Simulation summary

Compound	Symmetry	System	Functional	Computed band gap [eV]	experiment
Ca4AmN5	I4/m	-	HSE	0.46	-
CsCeSe2	P63/mmc	-	HSE	2.99	-
chalcopyrite copper gallium telluride	-	based on the r²SCAN-rVV10 crystal structure	G0W0@PBE	1.24	band gap 1.23 eV (chalcopyrite)
AgCuAl2Se4	I-42m	-	GW (G0W0@r2SCAN)	2.02	-
MnCrBr6	C2/m	-	HSE	0.13	-
Ag2WO4	Pnn2	on the r2SCAN structure	G0W0@r2SCAN	3.26	optical gap 3.22 eV (at an unstated temperature, on a commercial sample)
alpha-copper(I) azide	-	structure from r2SCAN relaxation	G0W0@r2SCAN, plus r2SCAN's shift by spin-orbit coupling	2.78	band gap 4.17 eV
La3CuGeSe7	P63	based on the r²SCAN-rVV10 crystal structure	G0W0@PBE	2.26	band gap 2.0 eV (hexagonal, approximate value)
Ti4SnSe8	R-3m	-	HSE	0.21	-
sperrylite (platinum diarsenide)	-	structure from r2SCAN relaxation	G0W0@r2SCAN, plus r2SCAN's shift by spin-orbit coupling	0.49	band gap 0.5 eV
MgVO3	P-1	-	HSE	3.00	-
CsMnN2	Cmce	-	HSE	0.17	-
niobium dioxide	P21/c	-	HSE	0.54	NbO2 (I41/a): band gap 0.88 eV
CsHg(CO3)2	C2/c	-	HSE	0.48	-
Cd2ZnPuO6	R3	-	HSE	2.57	-
CuZn2AlSe4	I-42m	-	GW (G0W0@r2SCAN)	2.45	-
BaLa2Ti3O10	Cmcm	-	GW (G0W0@r2SCAN)	3.75	BaLa2Ti3O10 (C222): band gap 3.33 eV (powder, diffuse reflectance)
La3NiWO6S3	P63/m	-	HSE	0.60	-
Ta2FePtSn2	I-42d	-	GW (G0W0@r2SCAN)	0.99	-
AgInTeS	Cc	-	GW (G0W0@r2SCAN)	1.32	-
BiRhTeO6	P-31c	-	GW (G0W0@r2SCAN)	2.54	-
Rb2LaOsO6	Fm-3m	-	HSE	0.79	-
Mn3O4F2	P21/c	-	HSE	1.07	-
BaLaCuSeS2	Cmcm	-	GW (G0W0@r2SCAN)	2.48	-